Calculated properties

formula; symmetry; case; method; result; experiment
C30H12O4; P-1; under an applied pressure of 8 GPa; AK13; calculated electronic band gap 1.19 eV; C30H12O4 (P-1): optical gap 2.2 eV (film, UV-vis absorption onset)
LaPtAu2; C2/c; at 3 GPa; DFT-PBEsol; electronic density of states near the Fermi level (within about 0.2 eV) 0.442 states/eV per atom; -